Calculations on a Cu dopant on a Hg site (site 1 of 3) in Hg3Cd5Te8 (Cm) (1 in 6) with r²SCAN yield a unit-cell edge length a of 30.28 Å, a unit-cell edge length b of 4.588 Å, a unit-cell edge length c of 7.984 Å, an average distance from the impurity site to the 4 nearest atoms of 2.601 Å and a relative variation of the volume per atom of -2.354 %.
Calculations on VCu3S2Te2 (Cmm2) with r²SCAN yield a unit-cell edge length a of 7.798 Å, a unit-cell edge length b of 8.201 Å and a unit-cell edge length c of 5.619 Å.
Calculations on Ga4In3P3As4 (R3m) with r²SCAN yield a unit-cell edge length a of 4.074 Å and a unit-cell edge length c of 70.25 Å.
Calculations on Pd substituting for Ag in Ti2AgCu3 (P3m1) (1 in 9) with r²SCAN yield a unit-cell edge length a of 2.728 Å, a unit-cell edge length c of 13.28 Å, an average distance from the impurity site to the 12 nearest atoms of 2.757 Å and a relative variation of the volume per atom of -0.169 %.
With r²SCAN, we obtain for a Co dopant on a Ge site in orthorhombic perovskite zinc metagermanate (1 in 8) a unit-cell edge length a of 5.080 Å, a unit-cell edge length b of 7.330 Å and a unit-cell edge length c of 5.002 Å.
With r²SCAN, we obtain for In substituting for Cu in L10 AuCu (P4/mmm) (1 in 16) (remark: doubtful: the k-mesh, or the interpolation on it, may be too coarse) a unit-cell edge length a of 2.928 Å, a unit-cell edge length c of 3.458 Å and an average distance from the impurity site to the 12 nearest atoms of 2.837 Å.
Calculations on Sn2InAu7Sb2 (Fmmm) with r²SCAN yield a unit-cell edge length a of 5.837 Å, a unit-cell edge length b of 5.839 Å and a unit-cell edge length c of 32.52 Å.
Calculations on Zn4Be3Te7 (R3m) with r²SCAN yield a unit-cell edge length a of 4.188 Å and a unit-cell edge length c of 72.03 Å.
Calculations on ZrW2O8 (zirconium tungstate) (Pmn21) with r²SCAN yield a unit-cell edge length a of 5.931 Å, a unit-cell edge length b of 7.301 Å and a unit-cell edge length c of 9.200 Å.
With r²SCAN, we obtain for I substituting for Se in Pd5Se2 (P-1) (1 in 8) a unit-cell edge length a of 5.581 Å, a unit-cell edge length b of 6.131 Å, a unit-cell edge length c of 7.520 Å, an average distance from the impurity site to the 7 nearest atoms of 2.703 Å and a relative variation of the volume per atom of 2.128 %.
Calculations on an In dopant on a Sn site in SnRh2Y (P63/mmc) (1 in 8) with r²SCAN yield a unit-cell edge length a of 4.462 Å, a unit-cell edge length c of 8.974 Å, an average distance from the impurity site to the 6 nearest atoms of 2.705 Å and a relative variation of the volume per atom of 0.029 %.
With GGA-PBEsol, we obtain for PdNF (P-1) a unit-cell edge length a of 2.973 Å, a unit-cell edge length b of 5.232 Å and a unit-cell edge length c of 5.564 Å.
Calculations on Ca substituting for Ba in BaAgO2 (P4/mmm) (25% Ca) with r²SCAN yield a unit-cell edge length a of 4.238 Å, a unit-cell edge length c of 3.538 Å, an average distance from the impurity site to the 8 nearest atoms of 2.638 Å and a relative variation of the volume per atom of -5.037 %.
With r²SCAN, we obtain for a Mg dopant on an Au site in purple plague (AuAl2) (Fm-3m) (1 in 8) a unit-cell edge length a of 6.050 Å, an average distance from the impurity site to the 8 nearest atoms of 2.751 Å and a relative variation of the volume per atom of 2.251 %.
Calculations on a Cl dopant on a Br site in TlCsBr2 (R-3m) (1 in 14) with r²SCAN yield a unit-cell edge length a of 4.934 Å, a unit-cell edge length c of 24.09 Å, an average distance from the impurity site to the 6 nearest atoms of 3.407 Å and a relative variation of the volume per atom of -0.850 %.
Calculations on chalcopyrite CuBSe2 with r²SCAN yield a unit-cell edge length a of 5.287 Å and a unit-cell edge length c of 9.673 Å.
With r²SCAN, we obtain for a Sc dopant on an Y site in Zn2ZrY (Fm-3m) (1 in 8) a unit-cell edge length a of 6.852 Å, an average distance from the impurity site to the 8 nearest atoms of 2.879 Å and a relative variation of the volume per atom of -1.175 %.
In experiments on Sb2SeTe2 (R-3m), a = 4.178, c = 29.896 Å (rhombohedral tetradymite, 300 K, hexagonal setting, powder XRD). Calculations on tetradymite-type Sb2SeTe2 with r2SCAN+D3(BJ) yield a unit-cell edge length a of 4.197 Å and a unit-cell edge length c of 30.37 Å.
Calculations on a Te dopant on a Se site in GaPSe4 (P-42c) (1 in 32) with r2SCAN+D3(BJ) yield a unit-cell edge length a of 6.121 Å, a unit-cell edge length c of 8.910 Å, an average distance from the impurity site to the 2 nearest atoms of 2.528 Å and a relative variation of the volume per atom of 0.900 %.
With r²SCAN, we obtain for CoTi (Pnma) a unit-cell edge length a of 5.222 Å, a unit-cell edge length b of 4.092 Å, a unit-cell edge length c of 4.860 Å, a ρ of 6.830 g/cm^3, a mean nearest-neighbour (NN) spacing of 2.370 Å and a closest atom–atom distance of 2.370 Å.
With r²SCAN, we obtain for an Ag dopant on a Ti site in GaTi2C MAX phase (P63/mmc) (1 in 16) a unit-cell edge length a of 3.074 Å, a unit-cell edge length c of 13.41 Å, an average distance from the impurity site to the 3 nearest atoms of 2.438 Å and a relative variation of the volume per atom of 0.738 %.
Calculations on MgSO4 (I-4) with r²SCAN yield a unit-cell edge length a of 5.185 Å and a unit-cell edge length c of 7.582 Å.
Calculations on Ag2ZrHf (P4mm) with r²SCAN yield a unit-cell edge length a of 3.455 Å, a unit-cell edge length c of 6.585 Å, a ρ of 10.25 g/cm^3, a mean nearest-neighbour (NN) spacing of 2.893 Å and a closest atom–atom distance of 2.866 Å.
Calculations on a S dopant on an O site (site 1 of 4) in VHfO4 (C2/m) (1 in 24) with r²SCAN yield a unit-cell edge length a of 13.03 Å, a unit-cell edge length b of 3.819 Å, a unit-cell edge length c of 6.665 Å, an average distance from the impurity site to the 3 nearest atoms of 2.427 Å and a relative variation of the volume per atom of 1.140 %.